* MgHg2Zn2Te5 (space group C2): PET-OMat-S (machine-learned potential) volume 33.4 Å³ per atom
* BaSr2RuSb2O6 (space group P3m1), +3% biaxial strain parallel to (0001): DFT (PBEsol) volume 16.3 Å³ per atom
* La2PbI2 (space group R-3m): M05-2X onset of strong absorption (10 per μm) 3.012 eV, reflectance at 589 nm 22.57 %, refractive index at 589 nm 2.810, extinction coefficient at 589 nm 0.000, refractive index at 193 nm 2.554, extinction coefficient at 193 nm 1.440
* cubic RbPbCl3: r2SCAN meta-GGA formation energy -1.70 eV per atom
* IrGe4 (space group P3121): optB86b-vdW density of states within about 0.4 eV of the Fermi level 0.240 states/eV per atom
* BaAg2SiO3Se (space group Cmm2), +2% (100) biaxial strain, out-of-plane dimension fixed: HSE06 hybrid DFT mean distance to the nearest neighbour 2.047 Å, shortest distance from Ba to its first shell of neighbours 2.666 Å, longest distance from Ba to its first shell of neighbours 2.880 Å
* C2H12Ga2N2 (space group P21/c), under 2 GPa: HSE06+D3 theoretical smallest direct gap 5.965 eV
* Ta12Cu3Ni (space group I4/mmm): DFT-LDA density of states within about 0.4 eV of the Fermi level 0.869 states/eV per atom
* TaRhCo2 (space group P4/mmm), -2% biaxial strain parallel to (100): DFT-LDA theoretical band gap 0.00 eV
* ZrNbSi (space group P-62m): DFT (PBEsol) volume 17.6 Å³ per atom
* BaPtAl2 (space group Cmcm): HSE06 hybrid DFT density of states within about 0.2 eV of the Fermi level 0.473 states/eV per atom
* Cu2CdGeS4 (space group Fmm2): HLE17 theoretical band gap 1.23 eV [expt.: Cu2CdGeS4 (orthorhombic wurtzite-like, Pmn21): band gap 2.05 eV (quoted from earlier experiment)]